Calculated properties

| Formula | Space group | Theory | Remark | Result | observed |
|---|---|---|---|---|---|
| Ru (ruthenium) | - | PBE0 | - | C33 760 GPa; C44 229 GPa; C66 240 GPa | C33 = 640.5 GPa, C44 = 185.3 GPa (hcp, single crystal, 173 K), C66 = 187.4 GPa (hexagonal, single crystal, 298 K) |
| hcp magnesium | - | r2SCAN+D4 | - | C33 76.6 GPa; C44 23.0 GPa; C66 20.0 GPa | C33 = 62 GPa (hexagonal, single crystal), C44 = 16.5 GPa (single crystal), C66 = 16.9 GPa (hexagonal, single crystal, 298 K) |
| hexagonal close-packed thallium | - | rVV10 | - | C33 50.7 GPa; C44 7.4 GPa; C66 3.7 GPa | C33 = 54.9 GPa (α-Tl, hcp), C44 = 7.3 GPa (hexagonal, single crystal, 298 K, adiabatic), C66 = 2.7 GPa (hcp, 300 K) |
| skutterudite Ru₄LaP₁₂ | - | RPBE | - | C33 279 GPa; C44 101 GPa; C66 101 GPa | - |
| hexagonal V₂GeC | No. 194 | r2SCAN | - | C33 299 GPa; C66 84.2 GPa | - |
| hexagonal AlTa₄C₃ | No. 194 | r2SCANh | - | C33 462 GPa; C44 145 GPa; C66 177 GPa | - |
| rock-salt KBr | Fm-3m | revPBE | - | C33 22.1 GPa; C44 5.2 GPa; C66 5.2 GPa | C44 = 5.07 GPa (cubic, single crystal, 298 K) |
| Cu (copper) | - | r2SCAN+D4 | - | C33 212 GPa; C44 96.8 GPa; C66 96.8 GPa | C44 = 75.1 GPa (A1, single crystal, 298 K, adiabatic), C66 = 75.2 GPa (single crystal) |
| orthorhombic AlO(OH) (aluminum oxyhydroxide) | No. 31 | LAK | - | C33 323 GPa; C44 145 GPa; C66 127 GPa | - |
| hexagonal tungsten carbide | - | LDA | - | C33 1022 GPa; C44 330 GPa; C66 250 GPa | C33 = 972 GPa (single crystal), C44 = 328 GPa (single crystal, ultrasonic pulse-echo) |
| trigonal LiCaAlF₆ (LiCAF) | No. 163 | B3LYP | - | C33 108 GPa; C44 49.3 GPa; C66 37.9 GPa | - |
| hexagonal Be₃Al₂Si₆O₁₈ (beryllium aluminum silicate) | No. 192 | LAK | - | C33 294 GPa; C44 67.7 GPa; C66 92.5 GPa | C33 = 277.6 GPa (beryl, single crystal, 298 K), C44 = 65.3 GPa (beryl, single crystal, 298 K), C66 = 97.25 GPa (beryl) |
| monoclinic MnB₄ (manganese tetraboride) | No. 14 | PBE | - | C33 532 GPa; C44 236 GPa; C66 231 GPa | - |
| B1 zirconium carbide | - | SCAN | - | C33 475 GPa; C44 164 GPa; C66 164 GPa | C44 = 159.3 GPa (single crystal, 298 K, carbon-deficient, ZrC0.89 to ZrC0.94) |
| monoclinic MnWO₄ (manganese tungstate) | No. 13 | PBE+D3 | D3 may have made this false | C33 262 GPa; C44 65.6 GPa; C66 39.4 GPa | - |
| Ti3SiC2 | P63/mmc | BEEF-vdW | - | C33 355 GPa; C44 155 GPa; C66 138 GPa | - |
| spinel tin nitride | No. 227 | rev-vdW-DF2 | - | C33 249 GPa; C44 126 GPa; C66 126 GPa | - |
| cubic BaB₆ (barium hexaboride) | No. 221 | MS2 | - | C33 416 GPa; C44 113 GPa; C66 113 GPa | - |
| chalcopyrite cadmium germanium arsenide | No. 122 | MS2 | - | C33 81.8 GPa; C44 41.7 GPa; C66 40.3 GPa | C33 = 86.6 GPa (single crystal), C44 = 42.1 GPa (tetragonal, single crystal, 298 K), C66 = 42.3 GPa (single crystal) |
| rutile-type nickel fluoride | - | RPBE | - | C33 175 GPa; C44 37.3 GPa; C66 73.8 GPa | C33 = 220.8 GPa (300 K, ultrasonic pulse superposition), C44 = 46.5 GPa (300 K, ultrasonic pulse superposition), C66 = 99.4 GPa (300 K, ultrasonic pulse superposition) |
| huntite-type gadolinium iron borate | - | r2SCAN+rVV10 | - | C33 215 GPa; C44 48.6 GPa; C66 70.7 GPa | - |
| MAX-phase chromium aluminum carbide | - | vdW-DF3-opt2 | - | C33 358 GPa; C44 138 GPa; C66 143 GPa | - |
| Ag (silver) | - | BLYP | - | C33 82.9 GPa; C44 24.8 GPa; C66 24.8 GPa | C44 = 46 GPa (fcc, single crystal) |
| perovskite potassium magnesium fluoride | - | BLYP | - | C33 116 GPa; C44 43.4 GPa; C66 43.4 GPa | C44 = 50 GPa (298 K, ultrasonic pulse superposition) |
| C15 Al₂Ca | - | LAK | - | C33 134 GPa; C44 46.9 GPa; C66 46.9 GPa | - |
| RuO2 | Pa-3 | PBE+D3 | - | C33 475 GPa; C44 165 GPa; C66 165 GPa | C44 = 144 GPa (Brillouin scattering) |
| orthorhombic EuMnO₃ (europium manganite) | No. 62 | HSE06+D3 | - | C33 272 GPa; C44 103 GPa; C66 96.0 GPa | - |
| sursassite Mn₂Al₃Si₃O₁₄H₃ | - | BLYP | - | C33 238 GPa; C44 44.4 GPa; C66 81.7 GPa | - |
| GaN (gallium nitride) | - | r2SCANh | - | C33 411 GPa; C44 101 GPa; C66 118 GPa | C33 = 398 GPa (wurtzite, single crystal, bulk), C44 = 105 GPa (wurtzite), C66 = 118 GPa (wurtzite, single crystal, GaN substrate) |
| monoclinic KPb₂Cl₅ (potassium lead chloride) | No. 14 | revTPSS | it relaxed far from the starting structure | C33 34.6 GPa; C44 11.7 GPa; C66 13.8 GPa | - |
| cubic RhSb₃ (rhodium triantimonide) | No. 204 | B3LYP | - | C33 172 GPa; C44 51.1 GPa; C66 51.1 GPa | - |
| ZnSe (zinc selenide) | - | AM05 | - | C33 86.6 GPa; C44 40.1 GPa; C66 40.1 GPa | C44 = 40.6 GPa (298 K) |